DFT results

- Ba2As (space group I4/mmm): r2SCAN meta-GGA formation energy -1.06 eV per atom
- Al2NP (space group No. 156): GAM elastic constant C44 61.69 GPa, Poisson's ratio (Hill average) 0.243, Vickers hardness (empirical estimate) 10.03 GPa, longitudinal speed of sound in a polycrystal 8.488 km/s, transverse speed of sound in a polycrystal 4.942 km/s, elastic Debye temperature 660.3 K
- Sc2YAl2N5 (space group R3m), -1.5% biaxial strain in the (0001) plane: HISS lowest optical phonon at the zone centre (negative if imaginary) 121.1 cm⁻¹
- B2 RhAl (space group Pm-3m), +1% biaxial strain in the (111) plane: DFT-LDA (remark: without LO-TO splitting) highest zone-center phonon 304 cm⁻¹
- CuAgAsO4 (space group No. 82): r2SCAN meta-GGA (remark: doubtful: the result may have an error that comes from the set-up or the analysis; without LO-TO splitting) highest zone-center phonon 790 cm⁻¹
- GeSeH2 (space group No. 8), lattice fixed to that of GeSH2: HSE06 hybrid DFT calculated band gap 2.35 eV
- SrPd2As2 (space group I4/mmm): DFT-LDA (remark: doubtful: it includes the strain energy of another functional's geometry) formation energy -0.79 eV per atom
- InZnRbBr6 (space group No. 149): r2SCAN meta-GGA volume 35.1 Å³ per atom
- V4CN3 (space group No. 10), lattice fixed to that of Nb4CN3: r2SCAN meta-GGA density of states within about 0.2 eV of the Fermi level 0.720 states/eV per atom
- Al4NPAs2 (space group No. 6): GFN1-xTB (tight binding) elastic Debye temperature 382.4 K
- PbSi5C6 (space group P-4m2): HSE06 hybrid DFT calculated band gap 1.58 eV
- Mn2ZrO6 (space group No. 162), P = 7.5 GPa: r2SCAN meta-GGA (remark: not the ground state) magnetic moment 0.67 μB per atom
- Hg2MgTe3 (space group No. 36): WC electron effective mass 0.05 electron masses
- famatinite In0.25Ga0.75As, P = 3 GPa: r2SCAN meta-GGA volume 23.1 Å³ per atom
- Mg2Ba2O2SeTe (space group No. 156): r2SCAN meta-GGA electron effective mass 0.29 electron masses
- TaCsOBr3Cl (space group No. 1): r2SCAN meta-GGA (remark: doubtful) electron effective mass 1.83 electron masses
- Ga2Ti3 (space group No. 166): r2SCAN meta-GGA lowest optical phonon at the zone centre (negative if imaginary) 133.1 cm⁻¹
- CoW3 (space group No. 223): HSE06 hybrid DFT magnetic moment 0.67 μB per atom
- alpha-BeO: TPSS (remark: doubtful: it includes the strain energy of another functional's geometry) energy relative to the P42/mnm structure -19.85 meV/atom
- Sn2CdPbSb4 (space group No. 82): PET-OMat-S (machine-learned potential) lowest optical phonon at the zone centre (negative if imaginary) 19.71 cm⁻¹
- 3C-AlN: AFQMC volume 10.6 Å³ per atom; vs measured: AlN (P63mc): volume 10.43 Å³/atom (diffraction)
- Pb3CdSe3Te (space group No. 160): GGA-PBEsol bulk modulus 27 GPa
- Sr2OI2 (space group No. 72), biaxially strained by +1% in the (100) plane: r2SCAN meta-GGA lowest optical phonon at the zone centre (negative if imaginary) 43.99 cm⁻¹, mean electronic relative permittivity 3.650, long-wavelength refractive index (mean over directions) 1.911
- Na3HF2 (space group No. 71): r2SCAN meta-GGA (remark: doubtful) hole mass (harmonic mean over directions) 3.497 m_e
- YLiRb2Cl6 (space group No. 225): HSE06 hybrid DFT calculated band gap 6.44 eV
- ordered Mg0.5Hg0.5S (space group No. 26): GGA-PBEsol formation energy -0.80 eV per atom
- MgCdZn5O7 (space group R3m): HSE06 hybrid DFT lowest optical phonon at the zone centre (negative if imaginary) 35.51 cm⁻¹
- Ta3Ge5As (space group No. 5): PET-OMat-S (machine-learned potential) transverse speed of sound in a polycrystal 2.758 km/s, elastic Debye temperature 358.2 K
- NbPt3S6Se2 (space group P3m1): HSE06+D3(BJ) calculated band gap 0.00 eV
- Cu4ZrMg (space group No. 216): r2SCAN meta-GGA lattice constant a 7.005 Å, density 7.144 g/cm³, mean distance to the nearest neighbour 2.614 Å
- MoVSiGe (space group No. 25): OFR2 volume 14.5 Å³ per atom
- GeSe2 (space group No. 140): DFT-LDA density of states within about 0.2 eV of the Fermi level 0.134 states/eV per atom